DFT results

ordered Ge₀.₆₂₅Si₀.₃₇₅ (space group P3m1) was studied in LDA, where its average volume per atom equals 20.9 A^3/atom. RuZrSr₂O₆ (space group P4/mmm) was studied in LDA (remark: doubtful: it includes the strain energy of another functional's geometry), where its E_f equals -2.98 eV per atom. Al₃B₅N₈ (space group Imm2) (3 GPa) was studied in MACE-MPA-0+D3(BJ) (machine-learned potential), where its average volume per atom equals 8.8 A^3/atom. ordered Sn₀.₁Si₀.₄Ge₀.₅ (space group Imm2) ((001) plane strained biaxially by +2%) was studied in HSE06@PBE, where its calculated direct band gap equals 0.846 eV. Within PBEsol, a two-dimensional crystal of titanium diselenide (isotropic in-plane strain of -1.2%) is found to have a calculated energy band gap of 0.00 eV. Within PBE, potassium tungstate (space group C2/m) (3 GPa) is found to have an electron effective mass of 0.60 m_e. Within r2SCAN, B1 lithium chloride ((001) plane strained biaxially by -2%) (remark: doubtful) is found to have a lowest ω_opt(Γ) (< 0 if imaginary) of -151.1 cm-1. Within PBEsol, CdZnSSe (space group R3m) (-0.5% biaxial strain in the (0001) plane) is found to have a calculated energy band gap of 0.55 eV. In the lab, Cd0.5Zn0.5S0.5Se0.5 (wurtzite, P63mc) shows a band gap of 2.43 eV (film, 300 K, optical transmission). RuPdSi (space group P6̄2m) was studied in PBE, where its average volume per atom equals 14.2 A^3/atom. Si₅C₃Ge₂ (space group P3m1) was studied in PBE, where its E_f equals 0.14 eV per atom. Ti₃VSi₂Ge₂ (space group Pm) ((010) plane strained biaxially by +1.2%) was studied in r2SCAN, where its average volume per atom equals 15.1 A^3/atom. TiSiC₂ (space group P3m1) was studied in PBE, where its bulk modulus B_0 equals 175 GPa. ordered Ge₂.₅Si₀.₅N₄ (space group I4̄) ((001) plane strained biaxially by +2%) was studied in PET-OMAD-S (machine-learned potential), where its E(ε) − E(0) equals 6.847 meV/atom and its average in-plane stress (tensile positive) equals 5.031 GPa. Within r2SCAN, CoTi₂YH₆ (space group Amm2) (remark: doubtful: it includes the strain energy of another functional's geometry) is found to have an E_f of -0.30 eV per atom. Within LDA, a two-dimensional crystal of GaIn₃Se₃S (isotropic in-plane strain of +2.4%) is found to have an E(ε) − E(0) of 8.725 meV/atom and a mean in-plane 2D stress (positive = tensile) of 1.776 N/m. Within PBEsol, Zn₃SeTe₂ (space group C222₁) is found to have an electron effective mass of 0.09 m_e. Within r2SCAN, PdPtSi (space group F4̄3m) is found to have a D(E) averaged from about 0.2 eV below to about 0.2 eV above E_F of 0.444 states/eV per atom and a ⟨v_F⟩ of 6.731 10⁵ m/s. Li13Al5 (space group P-3m1) was studied in r2SCAN, where its E_f equals -0.11 eV per atom. Within rev-vdW-DF2, WGeSiO6 (space group P2) is found to have a shortest bond length from Si to its first coordination sphere of 1.594 Å and a longest center-to-vertex distance in the Si coordination polyhedron of 1.679 Å. Within MACE-MPA-0 (machine-learned potential), SiNbCN (space group P4/mmm) (remark: without LO-TO splitting) is found to have an ω_max(Γ) of 391 cm-1. tungsten disulfide (space group P3̄m1) was studied in rev-vdW-DF2, where its D(E) averaged from about 0.2 eV below to about 0.2 eV above E_F equals 0.371 states/eV per atom, its ⟨v_F⟩ equals 4.479 10⁵ m/s and its energy relative to the 2H phase equals 292.4 meV/atom. Ta3WMo2 (space group Amm2) (-2.25% uniaxial strain along [010]) was studied in PBE, where its D(E) averaged from about 0.2 eV below to about 0.2 eV above E_F equals 0.706 states/eV per atom. germanium nitride (space group I4̄3d) was studied in r2SCAN+rVV10 (remark: doubtful), where its directionally averaged hole effective mass (harmonic mean) equals 1.477 m_e. VTaSe₅ (space group I4mm) was studied in r2SCAN, where its magnetization M equals 0.13 μ_B/atom.